First-principles data

According to PBEsol, SiSn (R3m) (+1.8% shear, axes [1-100] and [11-20]) has a ⟨d_NN⟩ of 2.519 Å, a distance from silicon to the closest atom in its first coordination shell of 2.349 Å and a maximum distance from Si to its first-shell neighbors of 2.599 Å.

At the LAK level, a 2D sheet of BiOI (bismuth oxyiodide) (+1% uniaxial strain along the shortest lattice vector) shows an E_vac − E_VBM of 6.5 eV.

According to PBE, rhombohedral barium titanate (+2% biaxial strain parallel to (0001)) has a V/N of 14 Å³ per atom. When unstrained BaTiO3 (R3m) is measured, the volume is 12.83 Å³/atom (diffraction).

At the HSE06@PBE level, CaZrO3 (calcium zirconate) (P4mm) shows a calculated minimum direct band gap of 5.635 eV.